Simulation summary

rhombohedral Cu5NiO8 in R-3m
functional: DFT-PBE
magnetic moment: 0.27 μ_B/atom

trigonal In3Ni2 (0001) surface in P-3m1, d_slab = 15.9 Å
functional: DFT-PBEsol
density of states N(E) averaged over approximately EF ± 0.2 eV: 0.365 states/eV per atom

cubic FeNi6Pt in Fm-3m
functional: DFT-PBEsol
density of states N(E) averaged over approximately EF ± 0.4 eV: 1.174 states/eV per atom
spin polarisation of the electronic states near the Fermi level: -56.18 %
maximum site-projected spin moment: 2.966 μB

monoclinic Al2As2Ga3Sb3 in Cm
functional: DFT-r2SCAN
lattice constant a: 7.304 Å
b: 4.217 Å
c-axis lattice parameter: 17.41 Å

rhombohedral F6PdPt in R-3
functional: PET-MAD-S 1.6 (machine-learned potential)
average volume per atom: 13.6 Å³/atom
observed: volume = 13.11 Å³/atom (diffraction)

rhombohedral Co2O6SnTi in R3
functional: DFT-PBE
ρ_calc: 5.715 g/cm^3
average distance from each atom to its closest neighbor: 1.982 Å
lattice constant a: 5.213 Å
c-axis lattice parameter: 14.09 Å
average distance between Ti and its 6 nearest neighbours: 2.013 Å
average distance between Sn and its 6 nearest neighbours: 2.110 Å

rhombohedral silicon carbide (11-20) surface in R-3m, d_slab = 9.2 Å
functional: PET-OMAD-S (machine-learned potential)
γ_surf: 2.57 J/m^2
observed: SiC (phase not stated): mean surface energy = 2.8 J/m² (ceramic)

MgTlH3 in Pm-3m, Zn substituting for Tl, 1 in 8
functional: DFT (LDA)
remark: doubtful
cell spin magnetic moment: 0.405 μB
maximum site-projected spin moment: 0.117 μB

6H-cadmium iodide in P-3m1
functional: PET-OMat-S+D3(BJ) (machine-learned potential)
formation energy per atom: -0.87 eV per atom
observed: CdI2 (phase not stated): formation enthalpy = -204 kJ/mol (298 K)

rhombohedral Al4C5Hf2 in R-3m, neutral V_C (next to 3 Al and 3 Hf), periodic cell with 33 atoms
functional: DFT-PBE
average outward displacement of the defect's nearest neighbors: 0.135 Å
displacement d_max of the most displaced host atom: 0.160 Å

orthorhombic Ba3CaN4Zn2 in Amm2
functional: DFT (LDA)
formation energy per atom: -0.71 eV per atom

bcc chromium
functional: vdW-DF-cx
remark: doubtful
density of states N(E) averaged over approximately EF ± 0.4 eV: 0.701 states/eV per atom

orthorhombic AlB8GaLu2 in Amm2
functional: DFT-r2SCAN
ρ_calc: 7.420 g/cm^3
average distance from each atom to its closest neighbor: 1.961 Å
lattice constant a: 3.557 Å
b: 9.245 Å
c-axis lattice parameter: 7.257 Å
average distance between Al and its 11 nearest neighbours: 2.365 Å

rhombohedral GaInSSe in R3m, two-dimensional crystal, 2-layer slab
functional: PBE+D3(BJ)
remark: doubtful
E_vac − E_VBM: 6.17 eV

Au2Ag3Pd3In2 in Pm
functional: DFT-PBEsol
density of states N(E) averaged over approximately EF ± 0.4 eV: 0.328 states/eV per atom

trigonal titanium disulfide in P-3m1, two-dimensional crystal, 1L
functional: DFT (LDA)
density of states N(E) averaged over approximately EF ± 0.2 eV: 0.182 states/eV per atom

orthorhombic F4FeMg in Cmmm
functional: DFT-PBEsol
lattice constant a: 6.665 Å
b: 6.809 Å
c-axis lattice parameter: 3.023 Å
ρ_calc: 3.781 g/cm^3
average distance from each atom to its closest neighbor: 1.991 Å
minimum interatomic distance: 1.977 Å

trigonal CNbTa (11-20) surface in P3m1, d_slab = 4.7 Å
functional: PET-OMAD-S (machine-learned potential)
γ_surf: 3.26 J/m^2

hexagonal CaIn2 in P6_3/mmc
functional: SCAN
density of states N(E) averaged over approximately EF ± 0.4 eV: 0.164 states/eV per atom

Ga2AlN3 in P3m1, (11-20) surface, 9.5 Å film
functional: HSE06@PBE
calculated direct band gap: 3.232 eV
observed: Ga2AlN3 (alloy, P63mc): band gap = 4.09 eV (film, photoluminescence peak)

orthorhombic lanthanum aluminate in Imma, neutral V_O (site 1 of 2), 40-atom supercell, referenced to the pure elements
functional: PBE+D3(BJ)
remark: doubtful: it includes the strain energy of another functional's geometry
defect formation energy: 6.38 eV

monoclinic CN2Ta3 (010) surface in Cm, d_slab = 4.4 Å
functional: DFT-r2SCAN
calculated VBM–CBM gap: 0.00 eV

hexagonal tantalum disilicide
functional: PET-OMAD-S (machine-learned potential)
formation energy per atom: -0.58 eV per atom
observed: formation enthalpy = -119.3 kJ/mol (298 K)

hexagonal GaInSe2 in P6_3mc, two-dimensional crystal, 2-layer slab
functional: HSE06@PBE
calculated VBM–CBM gap: 1.68 eV